Computed values

monoclinic HfZr2S3Te3 (#8), under 6 GPa pressure by rev-vdW-DF2 -> volume 23.0 Å³/atom
rhombohedral Rh2Li3 (#166), under 4 GPa pressure by PET-OMAD-S (machine-learned potential) -> volume 13.8 Å³/atom
orthorhombic carbon disulfide (#64) by r²SCAN+D3(BJ) -> volume 25.7 Å³/atom
tetragonal Co2Si3 (#116) by GFN1-xTB (tight binding) (remark: doubtful: it relaxed to a cell whose proportions differ from the given one's by over 8%) -> volume 13.4 Å³/atom
wurtzite GaSb (P63mc) by AM05 -> volume 29.2 Å³/atom
Sc4Sb3Se (Pmm2) by r²SCAN -> volume 24.9 Å³/atom
orthorhombic Mg3HfTi2Ag6 (#65), [100] axis strained uniaxially by -1% by r²SCAN -> volume 17.9 Å³/atom
rhombohedral Cr5Ga2C3 (#166) by SG4 -> volume 10.3 Å³/atom
monoclinic MgSnP2O8 (#12) by r²SCAN-L -> volume 11.4 Å³/atom
tetragonal KHg4Bi3 (#123) by TM -> volume 31.1 Å³/atom
BaLaSn2O6 (P4/mmm) by r²SCAN -> volume 14.7 Å³/atom
cubic lanthanum ferrite by r²SCAN -> volume 11.8 Å³/atom; vs expt.: LaFeO3 (Pnma): volume 12.10 Å³/atom (50 K, diffraction)
tetragonal Co3Ni5 (#123) by LDA -> volume 10.0 Å³/atom
Ce2PtRh5B2 (I4/mmm) by MACE-MPA-0 (machine-learned potential) -> volume 15.3 Å³/atom
Au2CuSn4 (C2/m), +3% biaxial strain in the (010) plane by r²SCAN -> volume 23.0 Å³/atom
tetragonal Fe6GaCd (#123) by GGA-PBEsol -> volume 12.4 Å³/atom